A 2D sheet of ZrS<sub>2</sub> (zirconium disulfide) (constrained to the PtS<sub>2</sub> lattice) was studied in HSEsol, where its ionization energy equals 6.81 eV.
Within DFT-PBEsol, Fe2P-type barium chloride (-3% [0001] uniaxial strain) is found to have a frequency of the lowest Γ-point optical mode (negative values denote imaginary frequencies) of 49.36 1/cm and a direction-averaged optical dielectric constant of 3.424.
V<sub>2</sub>O<sub>5</sub> (vanadium(V) oxide) (space group No. 139) was studied in DFT-PBE, where its V/N equals 15.6 A^3/atom. In experiments on V2O5 (Pmmn), the volume is 12.91 Å³/atom (diffraction).
Within r²SCAN+D3(BJ), SiS2-type beryllium chloride (+1.5% [001] uniaxial strain) is found to have a V/N of 21.8 A^3/atom. In experiments on unstrained BeCl2 (Ibam), the volume is 22.58 Å³/atom (diffraction).
Within SevenNet-l3i5 (machine-learned potential), Li2TaNbSe6 (space group R-3) is found to have a bulk elastic modulus of 48 GPa.
GeSiC2 (space group Pmm2) was studied in revPBE (remark: doubtful: it includes the strain energy of another functional's geometry), where its formation energy per atom equals 0.67 eV per atom.
Within LAK, cubic LaFeO3 (space group Pm-3m) (at 4 GPa) (remark: doubtful) is found to have a highest spin magnetic moment among all atomic sites of 4.068 μB. In experiments on LaFeO3 (Pnma) at ambient pressure, the ordered moment is 4 μB (for Fe, 290 K, neutron powder diffraction).
InCdS<sub>2</sub>Br (space group No. 12) was studied in HSE06@PBE, where its calculated direct band gap equals 2.293 eV.
SiTi (space group Fm-3m) (-1% biaxial strain in the (001) plane) was studied in DFT (LDA) (remark: without LO-TO splitting), where its highest-frequency Γ mode without LO–TO splitting equals 438 1/cm.
Pd2Ni2GeSi3 (space group Pm) was studied in SevenNet-0 (machine-learned potential) (remark: doubtful: it relaxed to a cell whose proportions differ from the given one's by over 8%), where its formation energy per atom equals -0.49 eV per atom.
RuNi (space group No. 221) (at 1.5 GPa) was studied in SevenNet-0 (machine-learned potential), where its bulk elastic modulus equals 257 GPa.
RuHfSr<sub>2</sub>O<sub>6</sub> (space group No. 87) was studied in DFT-r2SCAN, where its density of states within about 0.2 eV of the Fermi energy equals 0.265 states/eV per atom, its spin polarization P close to the Fermi level equals -100 % and its highest spin magnetic moment among all atomic sites equals 1.448 μB.
ordered ScGa<sub>0.5</sub>Al<sub>0.5</sub>O<sub>3</sub> (space group No. 146) ([0001], [1-100] shear strain component = +0.75%) was studied in MACE-MPA-0 (machine-learned potential), where its total energy per atom referenced to zero strain equals 0.160 meV atom⁻¹ and its shear stress equals 0.643 GPa.
RuV<sub>6</sub>Ge (space group No. 200) was studied in MACE-MPA-0 (machine-learned potential), where its frequency of the lowest Γ-point optical mode (negative values denote imaginary frequencies) equals 116.1 1/cm.
Within r²SCAN+D3(BJ), ordered In<sub>0.25</sub>Ga<sub>0.75</sub>Se<sub>0.75</sub>S<sub>0.25</sub> (space group No. 156) (ε<sub>biax</sub> = +1% in the (0001) plane) is found to have a perpendicular strain ε<sub>⊥</sub> along the (0001) normal of -0.749 %.
Within GFN1-xTB (tight binding), W<sub>3</sub>NbS<sub>7</sub>Se (space group No. 8) (+2% [100] uniaxial strain) is found to have a density of states within about 0.4 eV of the Fermi energy of 0.326 states/eV per atom, a total energy per atom referenced to zero strain of 1.099 meV atom⁻¹ and an applied uniaxial stress (σ > 0 for tension) of 0.939 GPa.